How well do first-principles methods describe CsTmS2 (R-3m)?

Lattice constant a: calculated: DFT-PBEsol 4.024 Å | expt.: 4.022 Å
Lattice constant c: calculated: DFT-PBEsol 23.59 Å | expt.: 23.941 Å